Calculated properties

matlockite-type BaFCl [P4/nmm, No. 129], (100) facet, 6.6-Å-thick slab | vdW-DF-cx | electron affinity (EA) 0.37 eV
YScIn$_2$N$_4$ [R$\bar{3}$m, No. 166], O on the N site (next to 3 In and 3 Sc), 1 out of 16 | MACE-MPA-0 (machine-learned potential) | ΔE$_{sub}$ -2.77 eV
HfZrSe$_4$ [R$\bar{3}$m, No. 166] | DFT (PBE) | N(E) within ~0.2 eV of E$_F$ 0.334 states/eV per atom
Ru$_2$GeSi [P2$_1$, No. 4] | PET-OMAD-S (machine-learned potential) | enthalpy of formation -0.51 eV/atom
RbBSe$_3$ [P2$_1$/c, No. 14] | PET-OMat-S (machine-learned potential) | volume per atom 29.1 Å3/atom [expt.: volume = 26.77 Å³/atom (diffraction)]
ZrFePdSi$_2$ [I$\bar{4}$m2, No. 119], (100) facet, 5.8-Å-thick slab | DFT (PBE) (remark: doubtful) | mean NN distance 2.410 angstrom | z$_{max}$ − z$_{min}$ of the slab's atomic positions 4.396 angstrom | minimum distance between any two atoms 2.264 angstrom
3C-carborundum, (110) facet, film thickness: 4.6 Å, termination: H | PBEsol+D3 | VBM depth below vacuum 5.26 eV
orthorhombic perovskite barium plumbate | DFT (PBE) | calculated band-gap energy 0.20 eV
Ba$_3$ZrTi$_2$O$_9$ [Cmm2, No. 35], neutral O vacancy (next to 1 Ti and 1 Zr), supercell size: 30 atoms | DFT (PBEsol) | mean radial displacement of the defect's first coordination shell (positive outward) 0.120 angstrom | largest atomic shift in the host crystal 0.137 angstrom
Ga$_2$Al$_4$As$_2$PSb$_3$ [Pm, No. 6] | PBE+D3(BJ) | effective mass of electrons 0.09 m_0
roquesite (copper indium disulfide), (110) facet, 3.9-Å-thick slab | DFT (PBE) | calculated band-gap energy 1.34 eV [expt.: bulk CuInS2 (chalcopyrite, I-42d): band gap = 1.53 eV]
MgZnSi2N4 [Pc], neutral Zn-on-Mg antisite, 32-atom cell, from the pure elements | PET-OMat-S+D3(BJ) (machine-learned potential) | E$_{form}$ 1.72 eV
GeSiO$_4$ [Pmn2$_1$, No. 31], neutral Ge vacancy, 48-atom simulation cell, with respect to the elemental phases | optB88-vdW (remark: doubtful: it includes the strain energy of another functional's geometry) | E$_{form}$ 9.86 eV
Hf$_3$Ge$_4$Si$_2$ [C222, No. 21] | rev-vdW-DF2 | volume per atom 17.5 Å3/atom
rock-salt AgCl [Fm-3m], (001) surface, 16.8 Å film | DFT-LDA | VBM depth below vacuum 5.92 eV [expt.: AgCl (Fm-3m): ionisation energy = 6 eV (photoemission threshold)]
tetragonal hafnium dioxide, (100) facet, 10.8-Å-thick slab | PW91 | electron affinity (EA) 1.95 eV [expt.: HfO2 (phase not stated): electron affinity = 2.7 eV]
Y$_2$GeSiO$_7$ [Cm, No. 8] | DFT (PBEsol) | effective mass of electrons 0.47 m_0
SnGe [P-3m1], (10-10) surface, 11.3 Å film, hydrogen-capped | DFT (PBE) | centre-to-centre vertical distance between the film's highest and lowest atoms other than hydrogen 9.182 angstrom | shortest distance between non-H atoms 2.510 angstrom
In$_4$PSb$_3$ [Amm2, No. 38] | r2SCAN meta-GGA | volume per atom 32.7 Å3/atom
Si$_6$CGe$_5$ [Pmm2, No. 25], B on the Si site (site 2 of 4), 1 out of 12 | HSEsol (remark: doubtful) | net spin magnetization integrated over the cell 0.001 μB | largest single-site spin moment (m$_{max}$) 0.000 μB
ScAl$_3$N$_4$ [Pm$\bar{3}$m, No. 221] | PET-OMat-S (machine-learned potential) | volume per atom 9.4 Å3/atom
K$_3$Na$_3$B$_2$S$_6$ [P$\bar{1}$, No. 2], neutral B on the S site (site 1 of 3), supercell size: 28 atoms | HSE06 hybrid DFT (remark: doubtful) | calculated widest gap in the density of states around E$_F$ 1.653 eV
MgBe3O4 [Cm], (010) surface, 5.7 Å film | DFT (PBE) | electron affinity (EA) 1.96 eV
HfZrN$_2$ [P4/mmm, No. 123], (110) facet, 6.8-Å-thick slab | DFT (PBE) | mean NN distance 2.219 angstrom | z$_{max}$ − z$_{min}$ of the slab's atomic positions 4.803 angstrom | minimum distance between any two atoms 2.139 angstrom
MoAu5 [P-3m1] | DFT (PBE) | calculated band-gap energy 0.00 eV
CaF2-type nickel disilicide | DFT (PBEsol) | volume per atom 13.1 Å3/atom [expt.: volume = 13.17 Å³/atom (diffraction)]
CaCuP [P6$_3$/mmc, No. 194] | DFT (PBEsol) (remark: doubtful) | N(E) within ~0.2 eV of E$_F$ 0.107 states/eV per atom
NiO [R-3m], Cr substituting for Ni, 1 in 14 | PBE+U | largest single-site spin moment (m$_{max}$) 3.252 μB
MgZn$_2$S$_2$Se [I$\bar{4}$m2, No. 119] | PET-OMat-S (machine-learned potential) | volume per atom 22.3 Å3/atom
CdCaO$_2$ [P$\bar{4}$m2, No. 115], neutral Li interstitial defect, 32-atom simulation cell, with respect to the elemental phases | DFT-LDA (remark: doubtful: it includes the strain energy of another functional's geometry) | E$_{form}$ -1.59 eV
ZrSiC2 [R3m], (11-20) surface, 9.9 Å film | HSE06@PBE | VBM depth below vacuum 3.98 eV
AlN (aluminium nitride), (11$\bar{2}$0) facet, 9.4-Å-thick slab | SCAN (remark: doubtful: it includes the strain energy of another functional's geometry) | surface formation energy 2.54 J/m²